- Ga₄Mn₂Y (I4/mmm), (1 0 1) slab, 4.0 Å thick film: r2SCAN+rVV10 D(E) averaged from about 0.2 eV below to about 0.2 eV above EF 0.519 states/eV per atom, spin polarization near the Fermi level 17.37 %, largest single-site spin moment (m_max) 4.218 μB
- Al₃In₂P₂As₃ (Cm), S_P center (next to 4 Al), sublattice concentration 1/6: PET-MAD-S 1.6 (machine-learned potential) substitution energy E_sub -0.21 eV
- BeCd2O3 (Cmc21), (110) surface, 5.0 Å film: DFT-PBEsol theoretical bandgap 1.22 eV
- Zn₄Ru (I4/m), (1 1 0) slab, 8.8 Å thick film: DFT-PBEsol WF 3.61 eV
- LaAgO (P4/nmm), (100) surface, 10.0 Å film: MS0 theoretical bandgap 0.00 eV
- Zr₄YN₄ (I4/m): DFT (r2SCAN) ΔHf -1.75 eV per atom
- CoIr₂Mo (I4/mmm), (1 0 0) slab, 7.6 Å thick film: DFT (r2SCAN) average nearest-neighbor distance ⟨dNN⟩ 2.591 Å, vertical distance between the film's topmost and bottommost nuclei 5.693 Å, shortest nearest-neighbor distance 2.573 Å
- Cu₈Co (I4/mmm), (0 0 1) slab, 5.3 Å thick film: MACE-MPA-0 (machine-learned potential) surface energy per unit area 1.51 J/m^2
- Al₄NiPt₃Sr₂ (C222), K_Sr center, sublattice concentration 1/6: DFT-PBEsol substitution energy E_sub 1.88 eV
- VKS₂O₈ (C2/m): mBEEF largest single-site spin moment (m_max) 1.927 μB
- D019 Ir₃Mo: r2SCAN+SOC cell volume per atom 14.4 Å3/atom; vs expt.: volume 14.29 Å³/atom (diffraction)
- stannite copper cadmium germanium sulfide: DFT-PBEsol cell volume per atom 19.5 Å3/atom; vs expt.: Cu2CdGeS4 (Pmn21): volume 19.85 Å³/atom (diffraction)
- Ca₆Ba (R3̄), (101̄0) slab, 4.7 Å thick film: DFT-PBEsol average nearest-neighbor distance ⟨dNN⟩ 3.649 Å, vertical distance between the film's topmost and bottommost nuclei 2.869 Å, shortest nearest-neighbor distance 3.569 Å
- In₂Ca₂Sr₂N (I4₁/amd), (1 1 0) slab, 3.6 Å thick film: DFT-PBEsol D(E) averaged from about 0.2 eV below to about 0.2 eV above EF 0.773 states/eV per atom
- AlGaAu₂Ca (P4/nmm): r2SCAN+D3(BJ) D(E) averaged from about 0.4 eV below to about 0.4 eV above EF 0.386 states/eV per atom
- CuZrHfSi₄ (Cmcm), (0 0 1) slab, 9.1 Å thick film: HISS (remark: doubtful: it includes the strain energy of another functional's geometry) surface energy per unit area 2.02 J/m^2